Computed values

Calculations on SrMoO4 (Cmcm) with r2SCAN yield an average volume per atom of 16.6 Å³/atom. As measured, SrMoO4 (I41/a) has a volume of 14.55 Å³/atom (diffraction).
With r²SCAN+D3(BJ), we obtain for GeSSe (No. 156) an E$_f$ of -0.25 eV/atom.
With PBEsol, we obtain for HfNb$_3$C$_4$ (No. 221) (remark: without LO-TO splitting) a highest-frequency Γ mode without LO–TO splitting of 652 cm^-1.
Calculations on KAuSe$_2$ (No. 127) (-1% (100) biaxial strain) with BEEF-vdW yield a theoretical band gap of 0.88 eV.
With r²SCAN+D3(BJ)-ATM, we obtain for CsKLi$_2$Sn$_2$S$_4$ (No. 8) (remark: doubtful: it includes the strain energy of another functional's geometry) an E$_f$ of -1.15 eV/atom.
With r2SCAN, we obtain for BeMn$_3$Te$_4$ (No. 156) (remark: not the ground state) a magnetic moment of 1.88 Bohr magnetons per atom.
Calculations on ScNbO$_4$ (scandium niobate) (No. 88) with HSE06 yield an E$_f$ of -3.19 eV/atom.
Calculations on N$_2$SeS$_2$O$_2$ (No. 15) (2 GPa) with HSE06+D3(BJ) (remark: without LO-TO splitting) yield a highest-frequency Γ mode without LO–TO splitting of 1273 cm^-1.
With r²SCAN+D3(BJ)-ATM, we obtain for BaSr$_2$Al$_2$MoO$_9$ (No. 164) an E$_f$ of -3.07 eV/atom.
With r2SCAN, we obtain for Ti3Zn2NiInAl2 (Amm2) an E$_f$ of -0.36 eV/atom.
With MACE-MPA-0 (machine-learned potential), we obtain for SrInGaSe$_4$ (No. 23) a shear modulus (VRH average) of 15.70 GPa, an E$_{VRH}$ of 39.62 GPa, a maximum zone-centre vibrational frequency of the computational cell of 247.6 cm^-1, a Poisson's ratio (Hill) of 0.262, a polycrystalline longitudinal sound velocity of 3.191 km s⁻¹ and a v$_t$ (polycrystal) of 1.812 km s⁻¹.
Calculations on CdCu$_2$SnTe$_3$Se (No. 8) with vdW-DF3-opt1 yield an average volume per atom of 28.4 Å³/atom.
With HISS, we obtain for Ta$_5$Mo (No. 12) a theoretical band gap of 0.00 eV.
With PBEsol, we obtain for ScRh$_2$NiB (No. 123) (+1.5% (110) biaxial strain) an electronic DOS in a window of about ±0.2 eV centered on the Fermi energy of 0.064 states/eV per atom, an elastic strain energy of 6.161 meV atom⁻¹ and an average in-plane stress (σ$_{xx}$ + σ$_{yy}$)/2 (tensile > 0) of 5.074 GPa.
With HSE06, we obtain for CsLi$_2$Sb (No. 38) (remark: doubtful) a hole effective mass m$_h$* harmonically averaged over directions of 0.380 mₑ.
Calculations on K$_4$HClBr$_2$ (No. 10) with r²SCAN+D4 yield an E$_f$ of -1.68 eV/atom.
Calculations on Ca$_3$N$_2$ (calcium nitride) (No. 164) ((10$\bar{1}$0) plane strained biaxially by +2.4%, remaining dimensions unchanged) with r²SCAN+D3(BJ)-ATM yield an elastic strain energy of 9.214 meV atom⁻¹ and an average in-plane stress (σ$_{xx}$ + σ$_{yy}$)/2 (tensile > 0) of 3.470 GPa.
Calculations on Mg$_3$GaN (No. 221) with vdW-DF2 yield a theoretical band gap of 0.00 eV.
Calculations on NbRu$_2$Cu (No. 123) with MACE-MPA-0 (machine-learned potential) (remark: doubtful: it relaxed to a cell whose proportions differ from the given one's by over 8%) yield a shear modulus (VRH average) of 90.64 GPa, an E$_{VRH}$ of 243.0 GPa, a second-order elastic constant C$_{11}$ of 363.3 GPa, a second-order elastic constant C$_{12}$ of 134.1 GPa, a second-order elastic constant C$_{13}$ of 249.8 GPa and a second-order elastic constant C$_{33}$ of 339.5 GPa.
Calculations on Nb$_6$C$_2$ON$_3$ (No. 8) ((001) plane strained biaxially by +2.4%, remaining dimensions unchanged) with SevenNet-l3i5 (machine-learned potential) yield an elastic strain energy of 26.51 meV atom⁻¹ and an average in-plane stress (σ$_{xx}$ + σ$_{yy}$)/2 (tensile > 0) of 14.11 GPa.
With r2SCAN, we obtain for CuPN$_2$ (No. 122) ([001] axis strained uniaxially by -2.4%) an average volume per atom of 9.5 Å³/atom.
With r²SCANh, we obtain for Ge$_2$SSe$_3$ (No. 8) (-2.4% (001) biaxial strain) a theoretical band gap of 1.91 eV.
With HSE06, we obtain for Ge$_2$Sn (No. 141) an electronic DOS in a window of about ±0.2 eV centered on the Fermi energy of 0.011 states/eV per atom.
With EAM (force field), we obtain for CoPdCu (Imm2) a shear modulus (VRH average) of 46.38 GPa, an E$_{VRH}$ of 126.0 GPa, a Poisson's ratio (Hill) of 0.358, a polycrystalline longitudinal sound velocity of 4.595 km s⁻¹, a v$_t$ (polycrystal) of 2.160 km s⁻¹ and a Debye temperature from elastic constants of 309.9 K.